Computed values

B$_2$AsSb (P$\bar{4}$m2, no. 115) ((001) plane strained biaxially by +2%) was studied in DFT (PBE), where its volume equals 16.5 Å³/atom.
spinel CdCr2S4 (Fd-3m) (-1% biaxial strain in the (001) plane) was studied in DFT (r2SCAN), where its volume equals 19.3 Å³/atom. In the lab, unstrained CdCr2S4 (Fd-3m) shows a volume of 19.05 Å³/atom (diffraction).